{"formula": "Mg4SnSiO8", "sg": "F-43m", "xc": "LDA", "compression modulus [GPa]": 165}
{"formula": "BiSb3S6", "sg": "Cm", "xc": "MACE-MPA-0+D3(BJ) (machine-learned potential)", "compression modulus [GPa]": 31}
{"formula": "CuAu-ordered GaP0.5As0.5", "sg": "P-4m2", "xc": "PBE+rVV10L", "compression modulus [GPa]": 72}
{"formula": "NbN", "sg": "Fm-3m", "xc": "r²SCAN", "compression modulus [GPa]": 321, "experimental value": "bulk modulus 292 GPa (single crystal, from measured single-crystal elastic constants)"}